Calculated properties

1. zinc-blende GaSb [F-43m]: revPBE+D3 shear modulus (isotropic average) 31.3 GPa, orientation-averaged Young's modulus 78.4 GPa, Poisson's ratio of a randomly oriented polycrystal 0.252, second-order elastic constant C11 81.0 GPa, second-order elastic constant C12 38.5 GPa, second-order elastic constant C13 38.5 GPa; vs expt.: shear modulus 34.2 GPa (isotropic average of measured elastic constants), Young's modulus 88 GPa (zincblende, isotropic polycrystal average), Poisson's ratio 0.3 (sphalerite), C11 88.39 GPa (298 K, ultrasonic wave velocities), C12 40.26 GPa (zincblende, 298 K)
2. monticellite (CaMgSiO4) [Pnma]: optB88-vdW shear modulus (isotropic average) 56.8 GPa, orientation-averaged Young's modulus 145 GPa, Poisson's ratio of a randomly oriented polycrystal 0.274, second-order elastic constant C11 150 GPa, second-order elastic constant C12 77.1 GPa, second-order elastic constant C13 59.8 GPa; vs expt.: shear modulus 55.2 GPa (monticellite (olivine), single crystal, 298 K, isotropic average)
3. LuLF [I4_1/a]: BLYP formation energy -3.84 eV/atom
4. potassium cyanide [Pmmn]: B3LYP calculated band gap 7.38 eV
5. perovskite europium manganite: PBEsol spin moment at the Eu site 6.25 Bohr magnetons, spin moment at the Mn site 2.57 Bohr magnetons
6. lithium fluoride [Fm-3m]: optB86b-vdW calculated direct gap E_g^dir 9.16 eV; vs expt.: band gap 13.6 eV (direct, at zone centre)
7. CsSmGeSe4 [P2_12_12_1]: rVV10 volume per atom 32.0 A^3/atom; vs expt.: volume 31.04 Å³/atom (298 K, diffraction)
8. ilmenite nickel titanium oxide: r2SCAN+D3 a-axis lattice constant 5.013 angstrom, cell parameter along the c axis 13.674 angstrom; vs expt.: a = 5.028, c = 13.767 Å (single crystal, 100 K, single-crystal X-ray diffraction)
9. YCd4O(BO3)3 [Cm]: PBE0 calculated band gap 4.47 eV
10. 2H-tin(IV) sulfide: revPBE+D3 bulk modulus 44 GPa; vs expt.: bulk modulus 29 GPa (berndtite, single crystal, linear P-V fit to 5 GPa, static compression)
11. V2GeC MAX phase: rVV10 bulk modulus 173 GPa; vs expt.: bulk modulus 165 GPa (MAX phase)
12. BiCu3O2(SeO3)2Cl [Pmmn], on the r2SCAN+U+rVV10 structure: HSE06 (remark: on the structure from r²SCAN+U+rVV10) ion-clamped dielectric constant 3.98